{"formula": "KHg4Bi3", "sg": "P4/mmm", "case": "-1.5% biaxial strain in the (001) plane", "xc": "HSE06", "remark": "doubtful", "DOS within ~0.2 eV of EF [states/eV per atom]": 0.309}
{"formula": "Na₂FeC₅N₆H₄O₃", "sg": "No. 58", "case": "biaxially strained by -2% in the (001) plane", "xc": "DSH", "calculated direct gap Eg,dir [eV]": 6.063, "measured": "unstrained Na2FeC5N6H4O3 (Pnnm): optical gap 2.5 eV (single crystal, along c, 100 K, polarized absorption)"}
{"formula": "MnB₂GeO₆", "sg": "No. 148", "case": "ferromagnetic order", "xc": "optB88-vdW", "maximum local spin moment [μB]": 4.548}
{"formula": "Bi₂TeO₆", "sg": "No. 64", "case": "P = 6 GPa", "xc": "HSE06", "calculated direct gap Eg,dir [eV]": 2.989, "optical transition energy (median) [eV]": 8.520}
{"formula": "Pd₂Pt₄Ge₃", "sg": "No. 38", "case": "+2% uniaxial deformation along [010], cell otherwise fixed", "xc": "r2SCAN", "calculated VBM–CBM gap [eV]": 0.00}
{"formula": "WCo2Ni", "sg": "P4/mmm", "case": "+2.4% uniaxial strain along [001], other dimensions held", "xc": "BLYP", "remark": "doubtful: the average over energy may be far from the value at the Fermi level itself, and can even change the other way", "DOS within ~0.2 eV of EF [states/eV per atom]": 0.560}
{"formula": "Li₅PSe", "sg": "No. 123", "case": "at the lattice parameters of Li₅PS", "xc": "r2SCAN", "electron band mass [m_0]": 0.48}
{"formula": "Na₂AgTlF₆", "sg": "No. 146", "xc": "HSE06", "unit cell dimension a [angstrom]": 5.871, "length of lattice vector c [angstrom]": 15.57, "theoretical density [g/cc]": 5.060, "mean distance to the closest neighbouring atom [angstrom]": 2.217, "shortest Na–X distance (X in the first shell) [angstrom]": 2.262, "largest Na–ligand distance in the first coordination shell [angstrom]": 2.421}